Computed values

DFT-PBE predicts that Cd2AsCl (R-3m) (2 GPa) has a lattice parameter a of 4.092 Å, a lattice parameter c of 19.51 Å, a theoretical density of 5.901 g/cm3, an average nearest-neighbor distance of 2.806 Å, a smallest first-neighbour distance of chlorine of 3.013 Å and a maximum first-shell bond length around chlorine of 3.013 Å.
HSE06@PBE gives Ge2N2O (Cmc21) (+1.6% biaxial strain in the (001) plane, other dimensions held) a calculated energy band gap of 4.09 eV.
DFT-PBEsol gives YGaAlN3 (C2/m) an average Ga-site bond length (6 nearest neighbors) of 2.204 Å.
PET-OMat-S (machine-learned potential) gives a sheet of ordered WSe0.5Te1.5 (uniaxial strain of +3% in the sheet plane, transverse to the shortest primitive vector, no Poisson relaxation) (remark: without LO-TO splitting) a maximum zone-center phonon frequency (no LO-TO splitting) of 256 cm⁻¹.
PW91 gives AgTaO3 (R-3c) a cell volume per atom of 12.4 Å³/atom. Experiment gives AgTaO3 (R3c) a volume of 12.10 Å³/atom (diffraction).
DFT-PBE gives Zn7S4Se3 (R3m) ((0001) plane strained biaxially by -0.75%) an E_strain of 1.009 meV per atom and an average in-plane stress (tensile positive) of -0.985 GPa.
GW (G₀W₀@PBE) gives SnPbGeSiO8 (P2) a calculated energy band gap of 1.98 eV.
MACE-MPA-0 (machine-learned potential) predicts that MgB2Ge2 (Pnnm) has a bulk modulus B_0 of 88 GPa.
DFT-PBE gives In2CN (R-3m) a theoretical density of 7.810 g/cm3, an average nearest-neighbor distance of 2.381 Å, a lattice parameter a of 3.344 Å, a lattice parameter c of 16.84 Å and an average In-site bond length (6 nearest neighbors) of 2.387 Å.
DFT-PBEsol gives Pd (Fm-3m) a cell volume per atom of 14.5 Å³/atom. Measurements on it find a volume of 14.75 Å³/atom (diffraction).
r²SCAN+rVV10 predicts that ordered Cd0.5Zn0.5Se (P-4m2) ((001) plane strained biaxially by +3%) (remark: doubtful: the result may have an error that comes from the set-up or the analysis) has a hole effective mass m_h* harmonically averaged over directions of 0.362 m_0.
DFT-PBEsol predicts that AlBN2 (P3m1) ((0001) plane strained biaxially by -2%) has a cell volume per atom of 7.9 Å³/atom.
DFT-PBE gives CsInS3 (P21/c) (remark: doubtful: it includes the strain energy of another functional's geometry) a ΔE_f of -0.74 eV per atom.
PBE+D3(BJ) gives NbW3Se8 (Imm2) (shear strain of +3% between the [001] and [010] directions) an E_strain of 1.157 meV per atom and a shear stress of 0.589 GPa.
DFT-PBEsol predicts that KCuVN2 (P-4m2) has a ΔE_f of -0.36 eV per atom.
PET-OMat-S+D3(BJ) (machine-learned potential) predicts that MgLa2O4 (I4/mmm) (+1.6% biaxial strain in the (001) plane) has an E_strain of 4.844 meV per atom and an average in-plane stress (tensile positive) of 3.495 GPa.
DFT (LDA) gives Cs6OCl4 (R-3c) (+2% strain along [0001], no Poisson relaxation) a hole effective mass m_h* harmonically averaged over directions of 5.091 m_0.
DFT-PBEsol predicts that H2ZnSO5 (P-1) ((100) in-plane biaxial strain of -3.6%, no out-of-plane cell relaxation) has an electron band mass of 0.49 m_0.
DFT-PBE gives TlCu4S3 (P4/mmm) a ΔE_f of -0.26 eV per atom.
DFT-PBEsol predicts that ordered Si0.5Ge0.5 (P3m1) ((0001) plane strained biaxially by +2%) has a lattice parameter a of 4.001 Å, a lattice parameter c of 12.77 Å, a theoretical density of 3.780 g/cm3, an average nearest-neighbor distance of 2.403 Å, a smallest first-neighbour distance of silicon of 2.351 Å and a maximum first-shell bond length around silicon of 2.436 Å.
DFT-HSE06 gives kieserite-type H2CoSeO5 a net spin moment of 0.33 μB/atom.
DFT (LDA) predicts that TaMoSSe3 (P3m1) ((0001) plane strained biaxially by -0.5%) has an electronic density of states near the Fermi level (within about 0.2 eV) of 0.450 states/eV per atom.
DFT-PBEsol predicts that rock-salt ZnO (Fm-3m) (remark: without LO-TO splitting) has a maximum zone-center phonon frequency (no LO-TO splitting) of 236 cm⁻¹. In the lab, ZnO (P63mc) shows a highest zone-centre phonon of 551.7 cm⁻¹ (single crystal, 10 K, inelastic neutron scattering).
GW (G₀W₀@PBE) predicts that HfZrO4 (P-4m2) (+3% uniaxial strain along [110], other dimensions held) has a calculated energy band gap of 5.53 eV.